DFT results

| Formula | Space group | Case | Functional | Remark | Result | observed |
|---|---|---|---|---|---|---|
| bismuth disulfide | C2/m, monoclinic | +0.8% axial strain in the [001] direction | HSE06+D3(BJ) | - | theoretical direct gap Eg,dir 1.942 eV | - |
| Ta3N5 | Cmcm | +6.75% shear strain between [001] and [010] | PBEsol | - | theoretical direct gap Eg,dir 1.379 eV | - |
| Sc3In2Al2N7 | R3m, rhombohedral | - | HSE06 | - | theoretical direct gap Eg,dir 2.587 eV | - |
| 4H-zinc sulfide | P63mc, hexagonal | biaxially strained by -0.5% in the (11-20) plane | HSE06 | - | theoretical direct gap Eg,dir 3.390 eV; median photon energy of the optical transitions 7.726 eV; average in-plane normal stress (+ tensile, − compressive) -0.620 GPa | unstrained ZnS (4H, P63mc): band gap 3.85 eV |
| delafossite silver indium oxide | - | sheared by +1.2% between the [11-20] and [0001] axes | HSE06 | - | theoretical direct gap Eg,dir 2.521 eV | unstrained AgInO2 (3-layer polytype, R-3m): smallest direct gap 3.0 eV (powder, diffuse reflectance) |
| silicon tetrafluoride | C2/c, monoclinic | - | mTASK | - | theoretical direct gap Eg,dir 12.68 eV | - |
| rhombohedral double perovskite Ba2BiTaO6 | - | -0.8% axial strain in the [11-20] direction | HSE06@PBE | doubtful: the cells may differ in a second way, such as a distortion that only some of them made, so their differences needn't come from the stated change | theoretical direct gap Eg,dir 3.630 eV | Ba2BiTaO6 (R-3): band gap 3.2 eV (film, 40 nm, optical absorption) |
| tetragonal cesium tin bromide | - | biaxially strained by +1.5% in the (001) plane | M06-2X | - | theoretical direct gap Eg,dir 3.359 eV | - |
| CH3N3O2Se | P-1, triclinic | under 4 GPa pressure | HSE06+D3(BJ) | - | theoretical direct gap Eg,dir 5.007 eV | - |
| krypton | P63/mmc, hexagonal | +1% axial strain in the [1-100] direction | r²SCAN+D3(BJ) | - | theoretical direct gap Eg,dir 8.037 eV | unstrained Kr (solid, Fm-3m): band gap 11.61 eV |
| ordered FeAl1.5Ga0.5 | C2, monoclinic | - | AM05 | doubtful: the gap is so narrow that the bands may be crossed or inverted | theoretical direct gap Eg,dir 0.641 eV | - |
| TlInP2S6 | P21, monoclinic | - | M05 | - | theoretical direct gap Eg,dir 3.645 eV | - |
| Bi2InGaC2O2 | P3m1, trigonal | at the lattice parameters of Y2InGaC2O2 | HSE06 | - | theoretical direct gap Eg,dir 1.790 eV | - |
| MgPb5Se2Te4 | P3m1, trigonal | - | HSE06 | - | theoretical direct gap Eg,dir 1.349 eV | - |
| C14H16Cl2N2O6 | P-1 | -2.4% biaxial strain in the (100) plane | r²SCAN+D4 | - | theoretical direct gap Eg,dir 1.705 eV | - |
| Cs2YScS4 | P-3m1, trigonal | - | r2SCAN | - | theoretical direct gap Eg,dir 2.886 eV | - |
| scheelite-type BaWO4 | I41/a | +4.5% shear strain between [001] and [110] | r2SCAN | - | theoretical direct gap Eg,dir 5.157 eV | - |
| CdPb4S4Se | R3m, rhombohedral | +2.25% axial strain in the [11-20] direction | r2SCAN | - | theoretical direct gap Eg,dir 0.833 eV | - |
| K2CdGe | Cmcm, orthorhombic | at the lattice parameters of K2CdSn | HSE06 | - | theoretical direct gap Eg,dir 0.753 eV | - |
| C4H8I4Sn | P-421c, tetragonal | under 1.5 GPa pressure | DD-RSH-CAM | - | theoretical direct gap Eg,dir 5.312 eV | - |
| LaZnGeI | R-3m | +3.6% biaxial strain in the (0001) plane | rev-vdW-DF2 | - | theoretical direct gap Eg,dir 0.248 eV | - |
| rock-salt strontium oxide | Fm-3m, cubic | biaxially strained by +3% in the (110) plane | HSE06 | - | theoretical direct gap Eg,dir 4.853 eV; directional harmonic mean hole mass ⟨1/mh*⟩⁻¹ 0.912 m_0; energy relative to the unstrained structure 17.99 meV/atom; average in-plane normal stress (+ tensile, − compressive) 5.435 GPa | unstrained SrO (NaCl structure, Fm-3m): smallest direct gap 5.79 eV (2 K, at X) |
| C2N2O6S2 | C2/c, monoclinic | - | HSE06+D3 | - | theoretical direct gap Eg,dir 5.362 eV | - |
| C6Cl4Te6Ru2 | C2/m, monoclinic | under 2 GPa pressure | DD-RSH-CAM | - | theoretical direct gap Eg,dir 2.077 eV | - |